[r2SCAN+U] Cs2KMnO4 [Pmn2_1, orthorhombic]: theoretical bandgap energy = 2.44 eV
[r2SCAN+rVV10] HfZrCl8 [P2]: formation enthalpy = -2.17 eV per atom
[r2SCAN] CaAl3GeS5 [P-3m1, trigonal]: cell volume per atom = 22.7 Å³/atom
[PBE] δ-MoN [P63mc]: bulk modulus B = 334 GPa; vs experiment: bulk modulus = 345 GPa (powder, synchrotron X-ray diffraction in a diamond anvil cell)
[r2SCANh] Li3ZnAlS4 [C222_1, orthorhombic]: theoretical bandgap energy = 4.45 eV
[r2SCAN] Tl2MgHgF6 [Fm-3m, cubic]: net magnetic moment μ = 0.00 μB per atom
[PBE] Lu3NiOs5 [P-3m1, trigonal]: ρ = 16.49 g/cm^3, E_compound − E_competing phases = 21 meV/atom, energy of cohesion = 6.94 eV per atom, total DOS at the Fermi energy = 0.77 per eV per atom
[r2SCAN] inverse Heusler Fe2CoAl: ρ = 7.04 g/cm^3, E_compound − E_competing phases = 68 meV/atom, energy of cohesion = 4.63 eV per atom, total DOS at the Fermi energy = 0.80 per eV per atom
[r2SCAN] NaCa2TiO4 [Cmmm, orthorhombic]: highest magnetic moment on any atom = 0.66 μ_B, magnetisation μ0M = 0.00 T, min(E_non-FM) − EFM = -41 meV per magnetic atom
[HSE06] LiNdO2 [R-3m, rhombohedral] (remark: 4f levels left out): theoretical bandgap energy = 5.44 eV
[HSE06] KP2N3F2 [P31m, trigonal]: theoretical bandgap energy = 6.66 eV
[r2SCAN] WCoSi [Imma, orthorhombic]: formation enthalpy = -0.35 eV per atom
[PBEsol, for the best-conducting or the mean polarisation] Er3Ni2Al2Si2 [Amm2], wavelength: 633, thickness: 10 (remark: above a zero of ε1 at 0.49 eV that is too damped to count): lowest plasmon energy (best-conducting or mean polarization) = 15.50 eV
[r2SCAN+rVV10] PbSe [R3m]: cell volume per atom = 32.4 Å³/atom; vs experiment: PbSe (Fm-3m): volume = 28.67 Å³/atom (298 K, diffraction)
[optB86b-vdW] orthorhombic lead(II) oxide: formation enthalpy = -1.19 eV per atom; vs experiment: formation enthalpy = -217 kJ/mol, or -1.12 eV/atom (yellow, 298 K)
[r2SCAN+U fit to orders, mean field] BaFe2O4 (barium monoferrite) [Ima2, orthorhombic], transition: Néel: mean-field Néel temperature T_N from energy mapping = 1286 K
[r2SCAN] LuOs2 [P6_3/mmc, hexagonal]: formation enthalpy = -0.41 eV per atom
[r2SCAN] Zr2Al2C3 [R-3m, rhombohedral]: bulk modulus B = 194 GPa
[PBEsol+DMFT at 600 K] Sr2MgMn2P2O2 [I4/mmm, tetragonal], double counting: following, kelvin: 600: relative spectral weight of the magnetic ions at the poorer edge of that gap = 45 %
[r2SCAN] ThPt5Sn [R-3m, rhombohedral]: formation enthalpy = -0.83 eV per atom
[PBE] half-Heusler TiPdSn: net magnetic moment μ = 0.00 μB per atom
[PBE] KPt2B2 [I4/mmm, tetragonal]: formation enthalpy = -0.06 eV per atom
[r2SCAN] KOsO4 [I41/a]: theoretical bandgap energy = 0.51 eV
[PBE] NaPt3O4 [Pm-3n, cubic]: ρ = 11.71 g/cm^3, E_compound − E_competing phases = -15 meV/atom, energy of cohesion = 4.51 eV per atom, total DOS at the Fermi energy = 0.20 per eV per atom
[rev-vdW-DF2] MgIn2Te4 (magnesium indium telluride) [I-42m, tetragonal]: cell volume per atom = 35.4 Å³/atom
[r2SCAN] YMgTl [P-62m, hexagonal]: shear modulus μ = 45 GPa, tensile modulus = 108 GPa
[DD-RSH-CAM with spin-orbit coupling] Na2BaSe2 [P-3m1, trigonal]: theoretical DD-RSH-CAM minimum direct gap minus fundamental gap = 0.00 eV
[r2SCAN linear response, mean field] roaldite (tetrairon nitride), transition: Curie: mean-field Curie temperature from linear-response theory = 2113 K
[r2SCAN] ScPtAl [P-62m]: formation enthalpy = -1.20 eV per atom
[PBE] La3Zn11 [Immm, orthorhombic]: formation enthalpy = -0.33 eV per atom
[r2SCAN+U] CrMoF6 [Fm-3m, cubic]: formation enthalpy = -2.89 eV per atom
[r2SCAN+D4] SbBrCl4 [Pmmn]: formation enthalpy = -0.78 eV per atom